Formula & Symmetry & Case & Theory & Remark & Result & measured \\
\hline
amorphous In-Ga-Zn oxide (In:Ga:Zn = 2:3:1) & - & O atom (neighbours Ga at 1.83 Å (which has 5 O), Ga at 1.93 Å (5 O), In at 2.15 Å (5 O); 1.93 Å from the defect) at an O vacancy holding one H (charge -1; as H on metal; the missing O was bonded to 1 In and 2 Ga; nearest metals Ga at 1.6 Å, Ga at 2.2 Å, In at 2.5 Å, Ga at 2.7 Å and Ga at 3.5 Å) & HSE06 on r2SCAN geometries & such values missed their lab check; a learned potential made the glass; it may ionize in a larger cell; metals trap two of the electrons, and in HSE06 such forms are almost never as stable as charge +1 & C_Q (e²qQ/h) of ¹⁷O 5.38 MHz; EFG asymmetry parameter η 0.58 & - \\
Si dangling bond (backed by two O and one Si) with added NH2 near the interface of SiO2 on Si(110) & - & 1.4 Å into the a-SiO2 from interface 1 & r²SCAN & one site in one model; the site was built around H, so may be tight; a lower structure may be missing; not checked against measurements & passivation reaction energy (negative if exothermic) exchanging atoms with N2 molecules and H2 molecules (Fermi level at mid-gap of Si) -2.92 eV; reaction energy ΔE of defect + NH3 → passivated defect + 1/2 H2 (Fermi level at Si midgap, negative when exothermic) -1.93 eV & - \\
LiNbO3 (lithium niobate) & R3c & LiNbO3-type phase, stretched in the [0001] direction under uniaxial stress conditions & PBEsol & not checked against measurements; in r2SCAN an instability sets in before the peak & engineering strain corresponding to the ideal tensile strength 20 % & - \\
single Al interstitial in H-free a-SiOC containing 9% C & - & charge +2, Fermi level at the gap centre, ⟨lowest-energy site⟩ averaged over the simulation cells & PBEsol on r2SCAN geometries & not checked against measurements; the glass is a bond-switching model; the glass settled further in some cells & solution energy with bulk aluminum as the reference state 2.17 eV; solution energy with a gas-phase Al atom as reference -1.64 eV & - \\
Zn0.67Mg0.33O in the flat-layer P6_3/mmc-type hexagonal structure (planarity imposed), cation sites 8.33% occupied by Y and 4.17% vacant for charge neutrality & - & stress-free, Zn26Mg16Y4O48 SQS supercell, one configuration & PBEsol & not checked against measurements & energy relative to the wurtzite-type (B4) structure 48.0 meV per formula unit & - \\
the reaction Cu(CH3CH(CH3)NC(CH3)NC(CH3)CH3)* → Cu* + CH3CH(CH3)NC(CH3)NC(CH3)CH3* on Cu(111) & - & - & rev-vdW-DF2 & this method puts whole depositions too far uphill & ΔE_rxn (species adsorbed separately) 0.89 eV & - \\
2×1-reconstructed Si(100) slab with both atoms of every dimer singly H-terminated & - & C atom (in C3H7O; bonded to 3 H and C; one of 2 alike) of reacted acetone (turned into C3H7O (with H from the slab, on Si)), surface coverage 0.85 nm⁻² & r2SCAN on r2SCAN+rVV10 geometries & other products may be lower & Bader atomic charge q(C) in the electronic ground state 0.10 e; Bader atomic charge q(C) in the core-hole final state, hole charge counted -1.10 e; core-hole-induced increase in the adsorbate's Bader electron count (overestimates CT) 0.11; range (max − min) of C 1s shifts over like atoms in the initial-state approximation 0.06 eV & - \\
HfO2(-111) (monoclinic, hydroxylated, 2.3 terminal OH nm⁻² + 2.3 bridging OH nm⁻²) & - & C atom (bonded to 3 H and C) of intact adsorbed BuNH2, surface coverage 0.76 nm⁻² & PBEsol ΔSCF on r2SCAN+rVV10 geometries & its lab check passed, but had no case like this & C 1s core-level binding energy (CLBE, from the surface's pre-adsorption vacuum level, aligned to one measured peak) 290.10 eV & - \\
amorphous InGaZnO4 & - & O atom (of a hydroxyl; neighbours Ga at 1.88 Å (which has 4 O), Zn at 2.06 Å (5 O); H at 0.992 Å; 0.99 Å from the defect) at interstitial H (charge +1; as a hydroxyl; nearest metals Zn at 2.3 Å, Ga at 2.4 Å, Zn at 2.8 Å, In at 3.0 Å and Ga at 3.1 Å) & HSE06 on r2SCAN geometries & such values missed their lab check; a learned potential made the glass; the structure isn't a minimum in HSE06; includes a lasting rearrangement of the glass & C_Q (e²qQ/h) of ¹⁷O -4.83 MHz; EFG asymmetry parameter η 0.51 & - \\
CaF2 & Fm-3m & N on F's site & DD-RSH-CAM & the host's gap may be too wide & (2+/+) level relative to the valence band maximum 5.00 eV; (2+/+) level's depth below the conduction band minimum 8.35 eV; (+/0) level relative to the valence band maximum 6.05 eV; (+/0) level's depth below the conduction band minimum 7.29 eV; (0/-) level relative to the valence band maximum 8.92 eV; (0/-) level's depth below the conduction band minimum 4.43 eV & - \\
perovskite CaTiO3 with 1 La for Ca and 1 Ga for Ti in 8 formula units & - & one quasi-random cell, stress-free, space group P1 & HSE06 on r2SCAN+rVV10 geometries & not checked against measurements & theoretical band gap 4.0 eV & - \\
TiSi (titanium monosilicide) & Pnma & (010) surface plane, axes: 6.5 × 3.6 × 5.0 Å & RPBE//rev-vdW-DF2 & not checked against measurements & work function 3.9 eV & - \\
B2 SrCd & - & crystal structure from r2SCAN & HSE06 & - & specific Sharvin conductance, (001) plane 0.486 ×10¹⁵ S/m²; specific Sharvin conductance, (110) plane 0.554 ×10¹⁵ S/m²; specific Sharvin conductance, (111) plane 0.595 ×10¹⁵ S/m² & - \\
NiP (nickel monophosphide) & Pbca & setting with a shortest and b longest & r²SCAN & - & cell length a 4.853 Å; cell parameter along the b axis 6.872 Å; c lattice constant 5.999 Å & a = 4.881, b = 6.89, c = 6.05 Å (diffraction, on the paper's own axes) \\
Mn at the Σ11 (113) symmetric tilt boundary about [1-10] in fcc Rh & - & on Rh sites, solute coverage 8.35 atoms/nm² & PBEsol + Landauer transport & the same calculation in r2SCAN missed its lab check on pure metals' clean boundaries; what a magnetic solute adds depends strongly on the functional; may not be converged & RA_doped − RA_clean 0.235 fΩ m²; area-specific resistance 0.437 fΩ m²; R̄ 50.6 %; ballistic Landauer conductance per unit area 1.159 ×10¹⁵ S/m² & - \\
amorphous AlF3 & - & ligand transfer F* + AlCl(CH3)2 → Cl* + AlF(CH3)2, which hands Cl to a top Al atom (originally bonded to 5 F), 1.39 nm² cell & r2SCAN+rVV10 & this method missed its lab check on barriers; a higher saddle may lie on the way; a lower path may exist; one site of one small amorphous model; the barrier may be largely the molecule's release from another site & activation barrier relative to the adsorbed state 0.99 eV; energy of the TS referenced to the separated reactants -1.12 eV; E_TS − E_products(ads) 0.11 eV; largest cumulative energy rise from any state to a later one on the reaction and desorption pathway 2.22 eV & - \\
low-cristobalite SiO2(101) carrying 4.9 single silanol (≡Si–OH) sites per nm² & - & etch step (*O)3TiF + H2O(g) → (*O)2TiF(OH)···*OH (H2O adding across the Ti-O back bond; Ti in place of the reacting Si atom), 1.63 nm² surface cell & transition-state theory on HSE06-D3(BJ)//r2SCAN+rVV10 with a ωB97M-V cluster correction & r2SCAN+rVV10 missed its lab check on barriers & decadic logarithm of the barrier-crossing frequency per vacant site in s⁻¹ from the gas at 1 Torr and 25 °C 0.1; decadic logarithm of the barrier-crossing frequency per vacant site in s⁻¹ from the gas at 1 Torr and 250 °C 0.9; decadic logarithm of the barrier-crossing frequency per vacant site in s⁻¹ from the gas at 1 Torr and 600 °C 1.5; log base 10 of the per-second reaction rate constant of the adsorbed species at 25 °C 1.8; log base 10 of the per-second reaction rate constant of the adsorbed species at 250 °C 6.6; log base 10 of the per-second reaction rate constant of the adsorbed species at 600 °C 9.2 & - \\
clean Mo(110) surface & - & surface Mo atom (bonded to 10 Mo, and to N of the adsorbate; level with the adsorbate-free surface's top heavy atom; one of 2 alike) beside reacted NF3 (split into N (on Mo) and 3 × F (on Mo)), surface coverage 0.89 nm⁻² & r2SCAN on r2SCAN+rVV10 geometries & other products may be lower & Bader atomic charge q(Mo) in the electronic ground state 0.41 e; Bader atomic charge q(Mo) in the core-hole final state, hole charge counted -0.04 e; range (max − min) of Mo 3d5/2 shifts over like atoms in the initial-state approximation 0.06 eV & - \\
TaH(CH3)2Cl2···BH2CH3 product complex formed by gas-phase ligand exchange between Ta(CH3)3Cl2 and BH3 & - & calculated as a singlet & ωB97X-D3(BJ) & - & entropy difference ΔS vs. free reactants (298 K, 1 bar) -167.1 J/(mol K); length of the additional Ta-B bond between the two reactants 2.26 Å; Mayer bond order of the additional Ta–B bond between the two reactants 0.64; Ta–H bond length for the shorter additional bond between the two reactants 2.00 Å; Mayer BO (Ta-H, shorter additional reactant–reactant bond) 0.35; tantalum–hydrogen interatomic distance (longer additional reactant–reactant bond) 2.08 Å & - \\
ferroelectric LiTaO3 & R3c & Si on Li's site & DD-RSH-CAM & a further charge may be stable & highest stable charge state 3 e; lowest value of q among the stable charge states 0.00 e & - \\
AlH2(Me-amd) on Ir(111) & - & Me-amd: N,N'-dimethylacetamidinate & detailed balance with unit sticking on r2SCAN+rVV10//rev-vdW-DF2 & the same calculation in rev-vdW-DF2 missed its lab check on binding energies; a bond is so stretched that an adsorbate may be little more than its pieces & log10 of the desorption rate constant in s⁻¹ at 200 °C -32.6; log10 of the desorption rate constant in s⁻¹ at 300 °C -23.9; log10 of the desorption rate constant in s⁻¹ at 400 °C -17.8 & - \\
the gas-phase dissociative electron attachment e⁻ + InMe(OiPr) → In(OiPr)⁻ + CH3 & - & - & PBE0-D3(BJ)//ωB97X-D3(BJ) & not checked against measurements & thermochemical threshold E_th(0 K) 0.41 eV & - \\
interstitial H in amorphous In-Ga-Zn oxide (In:Ga:Zn = 1:1:2) & - & mean over 7 sites with 2 Zn around the site & HSE06 & a learned potential made the glass; not checked against measurements; in r2SCAN it would probably ionise first at some sites & lowest elementary-step migration energy of metal-bound H to another metal, charge -1 0.85 eV & - \\
SiCl3CH3(a) → CH3(a) + SiCl3(a) at the Si-terminated CoSi2(111) surface & - & - & harmonic transition-state theory on r2SCAN+rVV10//rev-vdW-DF2 & the same calculation in rev-vdW-DF2 missed its lab check on barriers; a structure isn't fully relaxed & base-10 logarithm of the forward reaction rate constant in s⁻¹ at 200 °C -8.5; base-10 logarithm of the forward reaction rate constant in s⁻¹ at 300 °C -4.7; base-10 logarithm of the forward reaction rate constant in s⁻¹ at 400 °C -2.1; base-10 logarithm of the per-site reverse rate constant in s⁻¹ at 300 °C and unit coverages -10.8; reactive sticking coefficient at 300 °C (log10) -17.5 & - \\